According to r²SCAN, Ba3MoO6 in P2_1/c, monoclinic has a density of 5.94 g/cm³, an energy above competing phases of 23 meV/atom and a cohesive energy of 5.67 eV/atom.
According to GGA-PBEsol, Ca3Ir4Ge4 in I-43m, cubic has a net moment of 0.00 μB per atom.
According to r2SCAN+U, Nb3VO8 in Cmmm has a bulk modulus of 223 GPa.
At the r2SCAN+rVV10 level, Ga4SnSb2Te in I-4 shows a density of 5.51 g/cm³, an energy above competing phases of 26 meV/atom and a cohesive energy of 3.14 eV/atom.
At the r²SCAN level, HfPtGa in P-62c shows a volume of 17.2 Å³ per atom.
At the derived from a search for surface states (r2SCAN+rVV10) level, tetragonal TmAgTe2 (remark: 4f levels left out) shows a share of the crystal's semilocal gap that the face keeps of 98 %.
At the r²SCAN level, Sc2SiSe in I4_1/amd, tetragonal shows a density of 3.98 g/cm³, an energy above competing phases of 52 meV/atom, a cohesive energy of 5.14 eV/atom and a states at Fermi level of 0.15 per eV per atom.
According to r2SCANh, Ag7CuB24O40 in P1, triclinic has a calculated band gap with spin-orbit coupling of 2.29 eV, a density of 4.31 g/cm³ and an energy above competing phases of 18 meV/atom.
According to r²SCAN, a (01-12)-oriented Ba2Mg7 surface in R-3m, rhombohedral has a surface energy of 0.59 J/m².
At the r²SCAN level, Zn7Si9Sb16 in P-4, tetragonal shows a density of 4.98 g/cm³, an energy above competing phases of 111 meV/atom, a cohesive energy of 2.86 eV/atom and a states at Fermi level of 0.17 per eV per atom.
According to GGA-PBEsol, La2Ni in Pnma, orthorhombic has an energy of formation of -0.20 eV per atom.
In experiments on SrPd2 (Fd-3m), the volume is 19.77 Å³/atom (diffraction). At the r²SCAN level, cubic Laves phase SrPd2 in Fd-3m shows a volume of 20.2 Å³ per atom.
According to r2SCAN+rVV10, LiAcN in P4/nmm, tetragonal has a density of 6.53 g/cm³, an energy above competing phases of -14 meV/atom, a cohesive energy of 4.34 eV/atom and a states at Fermi level of 0.32 per eV per atom.
According to r²SCAN, Zr6RhTe2 in P-62m, hexagonal has a density of 7.69 g/cm³, an energy above competing phases of -38 meV/atom, a cohesive energy of 5.64 eV/atom and a states at Fermi level of 0.60 per eV per atom.
According to r²SCAN, YTiNbO6 in P2_1/c, monoclinic has a net moment of 0.00 μB per atom.
As measured, ErTiGe (P4/nmm) has a volume of 20.07 Å³/atom (diffraction). According to r²SCAN, ErTiGe in P4/nmm, tetragonal has a volume of 20.5 Å³ per atom.
According to r²SCAN, GeSiTe3 in P2_1/c, monoclinic has an energy of formation of -0.03 eV per atom.
According to HSE, LuAP in Pnma, orthorhombic has a volume of 9.9 Å³ per atom.
According to r²SCAN, the (010) surface of PtGe2 in Pnnm has a surface energy of 1.18 J/m².
According to r2SCAN+rVV10, Mg2CdO3 in P-3m1, trigonal has a shear modulus of 93 GPa and a Young's modulus of 233 GPa.
At the r²SCAN level, a (110)-oriented AgHg2BS4 surface in Pmn2_1, orthorhombic shows an ionization potential of 5.97 eV.
According to r²SCAN, a (114)-oriented MgTa3Os4 surface in I4/mmm, tetragonal has a surface energy of 2.71 J/m².
At the r²SCAN level, the (010) surface of Sr4Rh in Cmce shows an adsorption energy of H by r2SCAN of -0.582 eV.
At the HSE level, lithium zinc silicate in Pc, monoclinic shows a volume of 10.2 Å³ per atom.
At the r²SCAN level, an isolated Au impurity in Zr4AlC3 in P6_3/mmc, hexagonal shows a heat of solution of Au on Al's site of -0.34 eV, a heat of solution of Au on Al's site at saturation of 0.69 eV and a change of volume by one atom of Au on Al's site of -0.5 Å³.
At the r²SCAN level, CdAlSbS in R3m, rhombohedral shows an electronic permittivity by r2SCAN of 7.62.
At the optB86b-vdW level, Ge2As2Se5 in P-3m1, trigonal shows an energy of formation of -0.17 eV per atom.
According to GGA-PBEsol, a (310)-oriented Hf4NiGa surface in P4/mcc, tetragonal (spin-paired calculation) has a surface energy of 2.08 J/m².
According to r2SCAN+rVV10, a neutral vacancy on the selenium sublattice in Mg2SnSe4 in I-4, tetragonal has a change of the net moment by a vacancy of 0.00 μB.
At the r2SCANh level, Bi12MnIn3O28 in P1, triclinic shows a density of 8.86 g/cm³ and an energy above competing phases of 60 meV/atom.
At the r2SCAN+rVV10 level, MgB4 in Pnma shows a net moment of 0.00 μB per atom.
As measured, SnO2 (rutile, P42/mnm) has a band gap of 3.8 eV (powder, UV-vis-NIR diffuse reflectance). At the HSE level, SnO2 in Pbcn shows a calculated band gap of 3.08 eV.